Calculated properties

When bulk Al2O3 (α, R-3c) is measured, the band gap is 8.7 eV (single crystal). Rh2O3(II)-type alumina(010) (9.6 Å slab) was studied in DFT-HSE06, where its theoretical direct band gap equals 4.200 eV.
Within DFT-PBE, RuNiAl2(110) (space group P4/mmm) (6.3 Å slab) is found to have a density of states within about 0.2 eV of the Fermi energy of 0.489 states/eV per atom.
In the lab, SrCl2 (cubic, Fm-3m) shows a formation enthalpy of -828.9 kJ/mol (298 K). Within MACE-MPA-0 (machine-learned potential), strontium chloride (space group P-62m) is found to have a formation enthalpy of -2.58 eV/atom.
The (10-10) surface of Pt2Si (space group P-62m) (5.6 Å film) was studied in DFT-PBEsol, where its density of states within about 0.2 eV of the Fermi energy equals 0.397 states/eV per atom.
Within DFT-PBEsol, titanium monoselenide(10-10) (space group P63/mmc) (11.6 Å slab) is found to have a density of states within about 0.2 eV of the Fermi energy of 0.920 states/eV per atom.
Within DFT-HSE06, alpha-quartz germanium dioxide(0001) (space group P3121) (13.3 Å slab) is found to have a valence band maximum below the vacuum level of 9.67 eV.
Within DFT-HSE06, Al3InP2As2 (space group Pm) (remark: doubtful: it includes the strain energy of another functional's geometry) is found to have a formation energy referenced to the R3m phases of In2PAs and Al2PAs of 23.11 meV/atom.
Within CHGNet 0.3.0 (machine-learned potential), VSn3O8 (space group Immm) is found to have an atomic volume of 12.0 Å^3/atom.
Within PW91+U, AgCu3O2 (space group R-3m) is found to have a theoretical E_gap of 0.79 eV.
Within DFT-r2SCAN, substitutional Nb on the vanadium site (Nb(V)) in TaV4Mo (space group F-43m) (1 of 16 replaced) (remark: doubtful: the average over energy may be far from the value at the Fermi level itself, and can even change the other way) is found to have a density of states within about 0.4 eV of the Fermi energy of 0.587 states/eV per atom.
A neutral Sc-on-Ga antisite (site 1 of 6) in ScAlGa6O12 (space group P1) (40-atom cell, from the pure elements) was studied in DFT-PBE, where its energy of formation equals -4.21 eV.
Within PBEsol+D3(BJ), Ge substituting for P (site 3 of 3) in Ga4Al2P3As3 (space group P3m1) (1 in 9) (remark: doubtful) is found to have a net spin magnetic moment per cell of 0.000 Bohr magnetons and a largest local magnetic moment (spin contribution) of 0.000 Bohr magnetons.
An atomically thin sheet of ZrSnS4 (space group P2/m) (1 ML) was studied in B3LYP, where its valence band maximum below the vacuum level equals 7.39 eV.
Within DFT-PBE, the (0001) surface of beta-Ge3N4 (space group P63/m) (4.7 Å film) is found to have a surface energy per unit area of 2.00 J/m^2.
Within DFT-PBE, C14 TaCo2(10-10) (space group P63/mmc) (8.3 Å slab) is found to have a work function Φ of 4.31 eV.
A neutral Ti vacancy (V(Ti)) in ZrTiS2Se2 (space group P-3m1) (24-atom simulation cell) was studied in PBE+D3(BJ), where its density of states within about 0.4 eV of the Fermi energy equals 0.451 states/eV per atom.
Within rev-vdW-DF2, neutral antisite Te on the Nb sublattice (Te(Nb)) in WNbSe3Te (space group P3m1) (24-atom simulation cell) is found to have a density of states within about 0.4 eV of the Fermi energy of 0.323 states/eV per atom.
Co substituting for Ru in RuCuAl4 (space group I422) (1 in 4) was studied in DFT-PBEsol, where its density of states within about 0.4 eV of the Fermi energy equals 0.485 states/eV per atom.
Within DFT-PBEsol, NaCrSe2(11-20) (space group R-3m) (7.4 Å slab) is found to have a largest local magnetic moment (spin contribution) of 2.832 Bohr magnetons.
Ge substituting for Bi (site 1 of 2) in ScBi2GaO6 (space group R3) (1 in 8) was studied in DFT-PBEsol, where its net spin magnetic moment per cell equals 0.998 Bohr magnetons and its largest local magnetic moment (spin contribution) equals 0.311 Bohr magnetons.
Within DFT-PBE, a neutral K vacancy in K2PtF6 (space group P-3) (27-atom cell) is found to have a net spin magnetic moment per cell of 1 Bohr magnetons and a largest local magnetic moment (spin contribution) of 0.173 Bohr magnetons.
Within DFT-PBE, MgZnGe2O6 (space group R3) is found to have a Voigt–Reuss–Hill shear modulus of 74.49 GPa, a Young's modulus (Voigt–Reuss–Hill average) of 193.8 GPa, a C11 of 329.0 GPa and a C12 of 133.3 GPa.
CdHgZn3S5 (space group R3m) was studied in Stillinger-Weber (force field), where its C44 equals 25.36 GPa.
Experimentally, NbNO (P21/c) has a band gap of 2.3 eV (film, 40 nm, (100) face, absorption edge from transmittance and reflectance). NbNO(100) (space group I41md) (7.8 Å slab) was studied in HSE06@PBE, where its theoretical direct band gap equals 2.958 eV.
Within revPBE, Hf2NbN3(001) (space group Immm) (19.0 Å slab) is found to have a density of states within about 0.2 eV of the Fermi energy of 0.394 states/eV per atom.
Within DFT-PBEsol, ordered SnS0.5Se0.5(100) (space group Pmn21) (6.2 Å slab) is found to have a conduction band minimum below the vacuum level of 4.36 eV.
Within PET-OMat-S (machine-learned potential), a neutral H interstitial defect (H(i)) in Na2Cu2TeO6 (space group C2/m) (33-atom supercell, elemental reference states) is found to have an energy of formation of -0.43 eV.
Within PET-OMat-S (machine-learned potential), Pt substituting for Cu in theta-CuGa2 (space group P4/mmm) (1 in 8) is found to have a substitutional energy of -1.27 eV.
Within DFT-PBE, MgCdSn2O6 (space group Cm) is found to have a highest zone-center phonon frequency of the computed cell of 636.5 cm-1 and a formation energy referenced to the C2/m phases of CdSnO3 and MgSnO3 of 12.62 meV/atom.
Within DFT-PBEsol, MnFePdSi(110) (space group F-43m) (8.2 Å slab) is found to have a work function Φ of 4.76 eV.
Within DFT-r2SCAN, neutral antisite In on the As sublattice (In(As)) (site 1 of 4) in In6PAs4Sb (space group Pm) (24-atom supercell, elemental reference states) (remark: doubtful) is found to have an energy of formation of 2.04 eV.
Within PBE+rVV10L, an atomically thin sheet of ZrSnS2Se2 (space group P2/m) (3L) (remark: doubtful) is found to have a density of states within about 0.2 eV of the Fermi energy of 0.158 states/eV per atom.